{"compound": "BaPtGe2", "space_group": "Cmcm, orthorhombic", "method": "a learned potential, harmonic, on a structure that the potential relaxed and DFT didn't", "lowest optical phonon at Γ (negative if imaginary) by a learned potential [cm⁻¹]": 77, "highest phonon at Γ without the LO shift by a learned potential [cm⁻¹]": 215, "lowest phonon among the waves that double the cell (negative if imaginary) by a learned potential [cm⁻¹]": 32, "most imaginary phonon (negative, or 0 if there is none) by a learned potential [cm⁻¹]": 0, "top of the phonon spectrum by a learned potential [cm⁻¹]": 215, "mean phonon frequency by a learned potential [cm⁻¹]": 124}
{"compound": "Na2Zr5Se8", "space_group": "C2/m", "method": "r2SCAN meta-GGA", "magnetic moment [μB per atom]": 0.0}
{"compound": "Rb3Nb3O6(BO3)2", "space_group": "P31m, trigonal", "method": "r2SCAN meta-GGA", "hydrostatic piezoelectric coefficient [pC/N]": 24.2, "least principal strain coefficient in a field along the polar axis [pC/N]": -5.8, "largest piezoelectric shear coefficient [pC/N]": 32.3, "largest coupling of a shear thickness vibration [%]": 26.5}
{"compound": "LaIBr2", "space_group": "Cmcm", "method": "r2SCAN+rVV10", "density [g/cm³]": 5.46, "cohesive energy [eV/atom]": 4.27}
{"compound": "K2Pd3Te4", "space_group": "Fmmm, orthorhombic", "method": "r2SCAN+rVV10", "magnetic moment [μB per atom]": 0.0}
{"compound": "PdAg2", "space_group": "I4/mmm", "method": "r2SCAN meta-GGA", "magnetic moment [μB per atom]": 0.0}
{"compound": "ThOs2", "space_group": "Fd-3m, cubic", "method": "DFT (PBEsol)", "phonon-limited resistivity at 300 K [μΩ cm]": 93}
{"compound": "stolzite (lead tungstate)", "method": "GLLB-SC", "calculated excess of the least direct gap over the band gap in GLLB-SC [eV]": 0.12}
{"compound": "WGeSi", "space_group": "P4/nmm, tetragonal", "method": "r2SCAN meta-GGA", "phonon-limited resistivity at 300 K [μΩ cm]": 12}
{"compound": "double perovskite Ba2ScTaO6", "space_group": "Fm-3m", "system": "temperature: 300, carriers: electrons, doping: 19", "method": "r2SCAN meta-GGA", "mobility of electrons at 300 K by AMSET along the second-best axis [cm²/(V s)]": 54, "share of polar phonons in the pure crystal's scattering of electrons at 300 K [%]": 95, "rate at which polar phonons scatter electrons in the pure crystal at 300 K [per ps]": 43.2, "mobility with 10¹⁹ electrons per cm³ at 300 K by AMSET [cm²/(V s)]": 75, "conductivity with 10¹⁹ electrons per cm³ at 300 K by AMSET [S/cm]": 120, "electrons' deformation potential [eV]": 1.0}
{"compound": "NaBeP", "space_group": "P63/mmc, hexagonal", "method": "HSE06 hybrid DFT", "calculated band gap [eV]": 2.2}
{"compound": "Al2TeSe4", "space_group": "I4/m", "method": "r2SCAN+rVV10", "magnetic moment [μB per atom]": 0.0}
{"compound": "Na5AsS4F2", "space_group": "Amm2, orthorhombic", "method": "r2SCAN meta-GGA", "remark": "without LO-TO splitting", "highest zone-center phonon [cm⁻¹]": 413}
{"compound": "Li4Mg2ON2", "space_group": "P-3m1, trigonal", "method": "r2SCAN meta-GGA", "volume [Å³ per atom]": 10}
{"compound": "HfPb2", "space_group": "P6222, hexagonal", "method": "isotropic Eliashberg theory in PBEsol", "superconducting temperature by isotropic Eliashberg theory [K]": 0.4}
{"compound": "LaI5", "space_group": "P21212, orthorhombic", "method": "G₀W₀@r2SCAN (with r2SCAN's spin-orbit coupling added)", "calculated least direct gap by G0W0 with spin-orbit coupling [eV]": 1.98, "calculated excess of the least direct gap over the band gap by G0W0 with spin-orbit coupling [eV]": 0.00}
{"compound": "CaHf2Se4", "space_group": "P2/m, monoclinic", "method": "r2SCAN+rVV10", "magnetic moment [μB per atom]": 0.0}
{"compound": "LiZnP", "space_group": "F-43m", "method": "HSE06 hybrid DFT", "volume [Å³ per atom]": 16, "lab value": "volume 16.08 Å³/atom (diffraction)"}
{"compound": "LiZn2Al", "space_group": "Pmmn, orthorhombic", "method": "PBEsol with the coupling to phonons", "Sommerfeld coefficient γ [mJ/(mol K²)]": 2.09}
{"compound": "TcAs", "space_group": "P-62c, hexagonal", "method": "r2SCAN, from the Fermi surface", "mean plasma frequency [eV]": 1.90}
{"compound": "CsBaInI4", "space_group": "P212121, orthorhombic", "method": "r2SCAN meta-GGA", "formation energy [eV per atom]": -1.5}
{"compound": "Mg2TiO4", "space_group": "R3m", "method": "r2SCAN meta-GGA", "remark": "without LO-TO splitting", "highest zone-center phonon [cm⁻¹]": 765, "lab value": "Mg2TiO4 (alloy, Fd-3m): highest zone-centre phonon 728 cm⁻¹ (Raman spectroscopy)"}
{"compound": "Nb2Pt2GaAl", "space_group": "P-4m2, tetragonal", "method": "HSE06 hybrid DFT", "static dielectric constant": 28}
{"compound": "CsScTe3", "space_group": "P21/c, monoclinic", "system": "temperature: 300", "method": "Boltzmann equation in PET-MAD, on a structure that the potential relaxed and DFT didn't", "mean lattice thermal conductivity at 300 K by the Boltzmann equation in a learned potential [W/(m K)]": 0.60, "lattice thermal conductivity in its best direction at 300 K by the Boltzmann equation in a learned potential [W/(m K)]": 1.21, "lattice thermal conductivity in its worst direction at 300 K by the Boltzmann equation in a learned potential [W/(m K)]": 0.22, "ratio of the best direction's lattice thermal conductivity to the worst's at 300 K by the Boltzmann equation in a learned potential": 5.58, "mean lattice thermal conductivity with one isotope of each element at 300 K by the Boltzmann equation in a learned potential [W/(m K)]": 0.60, "mean width of the phonons, as a share of their frequency, at 300 K by the Boltzmann equation in a learned potential [%]": 3.6}
{"compound": "LiAgNb2O6", "space_group": "Cc, monoclinic", "method": "r2SCAN+rVV10", "volume [Å³ per atom]": 11}
{"compound": "Li3Mg4Ge4", "space_group": "P-43m, cubic", "method": "r2SCAN meta-GGA", "formation energy [eV per atom]": -0.1}
{"compound": "AlO(OH)", "space_group": "Pmn21", "method": "r2SCAN meta-GGA", "volume [Å³ per atom]": 7, "lab value": "volume 7.05 Å³/atom (diffraction)"}
{"compound": "ScRhH", "space_group": "P4/mmm", "method": "r2SCAN meta-GGA", "volume [Å³ per atom]": 12}
{"compound": "Si2P4O3F2", "space_group": "C2, monoclinic", "method": "HSE06 hybrid DFT", "calculated least direct gap [eV]": 1.67}
{"compound": "antimony trifluoride", "space_group": "Ama2, orthorhombic", "method": "HSE06+D3", "calculated least direct gap [eV]": 6.29, "density [g/cm³]": 4.57, "energy above competing phases [meV/atom]": -82, "lab value": "density 4.38 g/cm³ (orthorhombic, 298 K)"}
{"compound": "RuOsB2", "space_group": "P-6m2, hexagonal", "method": "r2SCAN meta-GGA", "magnetic moment [μB per atom]": 0.0}
{"compound": "In2(BF4)F", "space_group": "P-1, triclinic", "method": "r2SCAN with independent particles and HSE06's gap", "electronic permittivity by independent particles": 3.46, "Abbe number": 10.9, "spread of the onset of absorption between polarisations [eV]": 0.21, "absorption coefficient at 589 nm [per μm]": 0.00}